Hf2GeSiO8 (I-4), Bi substituting for Hf (site 1 of 2), 1 in 4 by GGA-PBE -> theoretical largest gap near E<sub>F</sub> 3.382 eV, theoretical HOMO-LUMO gap 0.000 eV
ferric oxide (R-3c), (0001)-oriented surface, 8.9 Å film by GGA-PBE -> net magnetization 1.2 μB/atom
wurtzite tin carbide, (10-10)-oriented surface, 12.3 Å film, hydrogen-capped by PW91 (remark: doubtful: it includes the strain energy of another functional's geometry) -> surface energy referenced to the bulk and molecular H<sub>2</sub> -0.305 J m⁻²
Zn<sub>2</sub>Al<sub>3</sub>CrS<sub>8</sub> (zinc aluminum chromium sulfide) (R-3m) by GGA-PBE -> volume per atom 18 Å³/atom
cuprite (cuprous oxide) by MACE-MPA-0 (machine-learned potential) -> volume per atom 13 Å³/atom; vs measured: volume 12.96 Å³/atom (diffraction)
InAlPSb (R3m) by r²SCAN -> DOS near E<sub>F</sub> (about ±0.2 eV) 0.022 states/eV per atom
BaSnS<sub>2</sub> (barium tin sulfide) (P2<sub>1</sub>/c) by HSE06@PBE -> theoretical band gap 2.3 eV; vs measured: band gap 2.4 eV (monoclinic)
ordered BiSbSe<sub>0.5</sub>Te<sub>2.5</sub> (Cm) by HSE -> theoretical direct band gap 0.197 eV
ordered ZnS<sub>0.5</sub>Se<sub>0.5</sub> (R3m), Bi at the Se position, 1 in 7 by GGA-PBE (remark: doubtful: the moment doesn't fit the electron count, so bands are partly filled on this k-mesh) -> net spin magnetization integrated over the cell 0.812 μ_B, largest atomic spin magnetic moment 0.444 μ_B
ordered Al<sub>0.375</sub>Ga<sub>0.625</sub>Te<sub>0.25</sub>Se<sub>0.25</sub>S<sub>0.5</sub> (P1) by SevenNet-l3i5 (machine-learned potential) -> compression modulus 28 GPa
orthorhombic Cu2GeSe3 (Imm2), (100) surface, 10.1 Å film by GGA-PBE -> avg. NN distance r<sub>NN</sub> 2.386 angstrom, extent of the slab's atomic coordinates along the surface normal 8.668 angstrom, minimum distance between any two atoms 2.353 angstrom
AuGaTe2 (P3m1) by PET-OMat-S (machine-learned potential) -> formation energy per atom -0.2 eV atom⁻¹
CdZnTe2 (P3m1), As substituting for Te (next to 1 Cd and 3 Zn), 25% As by r²SCAN -> unit cell dimension a 4.299 angstrom, cell length c 7.425 angstrom, average bond length at the dopant site (4 nearest neighbors) 2.546 angstrom, relative change in volume per atom -6.669 %
InAs, (110) film, about 9 Å thick, with P for the outermost As by GGA-PBEsol -> VBM depth below vacuum 5.1 eV
Ba<sub>2</sub>SrPt<sub>3</sub>Sb<sub>3</sub> (barium strontium platinum antimonide) (R32), (10-10)-oriented surface, 9.1 Å film by GGA-PBEsol -> DOS near E<sub>F</sub> (about ±0.2 eV) 0.549 states/eV per atom
galena (lead sulfide) (Fm-3m), (001)-oriented surface, 8.9 Å film by GGA-PBEsol -> electron affinity (EA) 3.6 eV; vs measured: PbS (Fm-3m): electron affinity 4.6 eV (300 K)